Simulation summary

Task: estimate the Stillinger-Weber (force field) result for CdHgZn2S4 in Cm, No. 8 (-2% (100) biaxial strain).
Answer: mean atomic volume 21.7 Å^3/atom

Q: What does PBE give for LiMnAs in P4/nmm, No. 129?
A: The electronic DOS in a window of about ±0.2 eV centered on the Fermi energy is 0.403 states/eV per atom, the near-EF spin polarization is 11.30 % and the maximum site-projected spin moment is 1.647 Bohr magnetons.
Experimentally, LiMnAs (tetragonal, antiferromagnetic, P4/nmm) has an ordered moment of 3.72 μB (for Mn, 1.6 K, neutron powder diffraction).

Task: estimate the AM05 result for RuAl2Co in Fm-3m, No. 225 (15 GPa).
Answer: electronic DOS in a window of about ±0.2 eV centered on the Fermi energy 0.485 states/eV per atom and Fermi velocity averaged over the Fermi surface 4.882 10⁵ m/s

Task: estimate the r2SCAN result for GaAlO3 in Pm-3m, No. 221.
Answer: electronic DOS in a window of about ±0.2 eV centered on the Fermi energy 0.361 states/eV per atom

Task: estimate the HSE06@PBE result for Si5P6O25 in R-3, No. 148 (+1.2% (0001) biaxial strain).
Answer: calculated smallest valence-to-conduction band gap at the same k-point 7.494 eV

Q: What does PBEsol give for Sr2PbTiO6 in P4mm, No. 99 (uniaxially strained by -0.5% along [100])?
A: The electron band mass is 0.31 mₑ.

Q: What does PET-OMAD-S+D3(BJ) (machine-learned potential) give for ordered Cd0.25Hg0.75Br2 in P-42m, No. 111 (+1% (001) biaxial strain)?
A: The strain energy is 0.274 meV/atom and the mean in-plane stress (negative in compression) is 0.153 GPa.

Q: What does r2SCAN give for Li2SbNbO6 in R-3, No. 148?
A: The electron band mass is 0.73 mₑ.